Calculated properties

[GW (G0W0@PBE)] BiSbSeTe2 (space group R3m) (remark: doubtful: the gap is so narrow that the bands may be crossed or inverted): calculated min. direct gap = 0.121 eV
[BLYP] ordered Hf0.5Ti0.5O2 (space group P-4m2), on the lattice of HfZrO4: calculated min. direct gap = 2.218 eV
[DFT-PBEsol] ordered In0.5Ga0.5P (space group Cm), +1% biaxial strain in the (001) plane: calculated min. direct gap = 0.897 eV; vs observed: unstrained In0.5Ga0.5P (alloy, F-43m): band gap = 1.9 eV (295 K)
[r²SCANh] Cu2Sc2S3Se (space group C2), at 1.5 GPa: calculated min. direct gap = 2.155 eV